Lattice constant a: theory against experiment

BaMg2Si2 (I4/mmm)
- calculated, PBEsol: 4.606 Å
- calculated, r2SCAN: 4.654 Å
- experiment: 4.65 Å (ThCr2Si2 type)

KTaO3 (Pm-3m)
- calculated, LDA: 3.952 Å
- calculated, HSE06: 3.986 Å
- calculated, PBE: 4.029 Å
- calculated, PBE0: 3.986 Å
- calculated, PBEsol: 3.99 Å
- experiment: 3.989 Å (cubic perovskite)
- experiment: 3.99 Å (cubic perovskite, 298 K)

vacancy-ordered double perovskite Cs2TiBr6
- calculated, HSE06: 10.96 Å
- calculated, r2SCAN: 10.82 Å
- experiment: 10.57 Å (K2PtCl6 type, X-ray powder diffraction)
- experiment: 10.66 Å (K2PtCl6 type, X-ray powder diffraction)
- experiment: 10.68 Å
- experiment: 10.65 Å (vacancy-ordered double perovskite, cubic, powder XRD)

L12 Cu3Au (Pm-3m)
- calculated, LDA: 3.671 Å
- calculated, HSE06: 3.771 Å
- calculated, PBE: 3.782 Å
- calculated, PBE0: 3.77 Å
- calculated, PBEsol: 3.714 Å
- experiment: 3.75 Å (L1_2)

Zn2In2S5 (R3m)
- calculated, PBE: 3.919 Å
- calculated, LDA: 3.814 Å
- calculated, PBE0: 3.893 Å
- calculated, r2SCAN: 3.882 Å
- calculated, HSE06: 3.897 Å
- experiment: 3.85 Å (IIIa, 300 K)

rock-salt EuTe (Fm-3m)
- calculated, HSE06: 6.634 Å
- calculated, r2SCAN: 6.547 Å
- calculated, revPBE+D3: 6.401 Å
- calculated, PBE: 6.522 Å
- calculated, PBEsol: 6.375 Å
- experiment: 6.6 Å (NaCl type, 298 K)
- experiment: 6.57 Å (rock-salt)
- experiment: 6.584 Å (NaCl type)

RbErS2 (R-3m)
- calculated, PBEsol: 4.005 Å
- experiment: 4.026 Å (293 K, diffraction)

stannite-type Cu2HgSnSe4
- calculated, PBEsol: 5.824 Å
- calculated, PBE: 5.941 Å
- calculated, r2SCAN: 5.864 Å
- experiment: 5.827 Å (stannite, 300 K)